At the GGA-PBE level, 2H-tungsten diselenide (+0.75% isotropic strain within the (0001) plane) shows a hole mass (harmonic mean over directions) of 0.856 m_e. In the lab, WSe2 (monolayer, P63/mmc) shows a hole mass of 0.45 m_e (monolayer, temperature dependence of Shubnikov-de Haas oscillation amplitude).
At the GGA-PBE level, Y2O3 (P21/m) (+0.75% biaxial strain in the (010) plane) shows a hole mass (harmonic mean over directions) of 1.215 m_e.
At the rev-vdW-DF2 level, SnGeS2 (#31) ([001]–[100] shear strain: +1.8%) shows a hole mass (harmonic mean over directions) of 0.320 m_e, an energy relative to the unstrained cell of 0.949 meV/atom and a shear stress of 0.740 GPa.
According to r²SCAN, ScInN2 (#164) has a hole mass (harmonic mean over directions) of 0.428 m_e and an energy relative to the P3m1 order of -7.522 meV/atom.
At the LAK level, Li8HfO6 (#148) (at 2.5 GPa) shows a hole mass (harmonic mean over directions) of 1.379 m_e.
According to GGA-PBEsol, a 2D sheet of BN (boron nitride) has a hole mass (harmonic mean over directions) of 0.631 m_e.
At the LDA+U level, Pb2CdWO6 (#44) (remark: doubtful) shows a hole mass (harmonic mean over directions) of 1.600 m_e.
According to revPBE, GaSc2H9 (#164) has a hole mass (harmonic mean over directions) of 0.707 m_e.